First-principles data

[LDA] RuRh [C2], (100) surface, 9.1 Å film: mean density of states in a window of roughly ±0.2 eV centred on EF = 1.248 states/eV per atom
[PBEsol] cubic intermetallic Nb3In [Pm-3n], Cd_In defect, 1-in-8 replacement: substitution energy = 0.74 eV
[HSE06@PBE] rhombohedral barium zirconate [R-3m], Bi_Zr defect, 14.3% Bi-doped, under -2% (111) epitaxial strain: calculated largest energy gap near the Fermi level = 2.035 eV, calculated energy separation between the highest filled and lowest empty states = 1.154 eV, net spin magnetic moment per cell = 1 μ_B, maximum local spin moment = 0.204 μ_B; vs measured: undoped BaZrO3 (perovskite, Pm-3m): band gap 5.0 eV (powder, optical spectroscopy)
[LDA] β-diniobium nitride [P-31m], (11-20) surface plane, 5.2 Å thick: electron work function = 3.88 eV
[r2SCAN] hexagonal CdCaGeP2 [P63mc]: calculated energy gap = 0.15 eV
[PBEsol] A15 trichromium silicide, neutral Va_Si defect, Si-rich environment, 32 atoms per supercell: ΔEf = 4.18 eV
[optB86b-vdW] tetragonal barium iron cobalt arsenide BaFeCoAs2 [I-4m2], (100) surface plane, 3.9 Å thick (remark: doubtful): electron work function = 4.43 eV
[MACE-MPA-0 (machine-learned potential)] orthorhombic AlIn3SbP3 [Pmm2]: formation energy per atom = -0.25 eV/atom
[PBEsol] chalcopyrite lithium indium telluride, Ga_In defect, 1-in-8 replacement: substitution energy = 0.02 eV
[PBEsol] tetragonal tantalum arsenide Ta5As4 [I4/m], neutral Va_Ta defect (13-fold site), periodic cell with 27 atoms: mean density of states in a window of roughly ±0.4 eV centred on EF = 0.460 states/eV per atom
[SevenNet-0 (machine-learned potential)] GaAlNP [P3m1], (11-20) surface, 5.3 Å film: E_surf = 0.52 J m⁻²
[r2SCAN] cubic platinum [Fm-3m], (001) surface plane, 7.9 Å thick: electron work function = 5.70 eV; vs measured: Pt (Fm-3m): work function 5.65 eV (thermionic)
[PBEsol] tetragonal intermetallic ScTaMnCo [P4mm], (110) surface plane, 8.6 Å thick (remark: doubtful): electron work function = 4.24 eV
[PBE] trigonal GeSiCSn [P3m1], neutral Va_Ge defect, periodic cell with 36 atoms: mean radial displacement of the defect's first coordination shell (positive outward) = -0.326 Å, maximum change in position of a host atom = 0.369 Å
[PBE0@PBE] lanthanum lutetium oxide, thin film exposing the (11-20) face, around 8 Å in thickness, indices relative to the ordered structure's axes, outermost La exchanged for Y: calculated energy gap = 4.92 eV
[LDA] triclinic NbSeSBr2 [P-1]: calculated energy gap = 1.18 eV
[r2SCAN] W4Se7Te [P3m1], Sb substituting for Se (site 2 of 7), 1 in 28 (remark: doubtful: it includes the strain energy of another functional's geometry): substitution energy = 2.28 eV
[LDA] orthorhombic intermetallic AuAl [Pnma], (001) surface plane, 9.4 Å thick: mean density of states in a window of roughly ±0.2 eV centred on EF = 0.332 states/eV per atom
[HSE06@PBE] trigonal gallium aluminum nitride GaAl2N3 [P3m1], (11-20) surface plane, 6.2 Å thick: calculated energy gap = 3.42 eV; vs measured: GaAl2N3 (alloy, P63mc): band gap 4.87 eV (film, optical transmittance and reflectance)
[r2SCAN] hexagonal intermetallic AuCu [P-6m2], (11-20) surface plane, 5.7 Å thick: E_surf = 1.14 J m⁻²
[LDA] Ba3SrTa2O9 [P-3m1], neutral Ta vacancy, 30-atom cell, from the pure elements: ΔEf = 18.45 eV
[PBE] monoclinic silver copper fluoride AgCuF4 [P21/c], (001) surface plane, 8.6 Å thick: mean nearest-neighbour distance = 1.910 Å, z_max − z_min of the slab's atomic positions = 7.455 Å, smallest interatomic separation = 1.843 Å
[AM05] ScCo3B2 [P6/mmm], C substituting for B, 16.7% C: mean density of states in a window of roughly ±0.4 eV centred on EF = 0.545 states/eV per atom
[PBE] orthorhombic magnesium zinc oxide Mg2ZnO3 [Immm], (010) surface plane, 8.5 Å thick: E_surf = 0.78 J m⁻²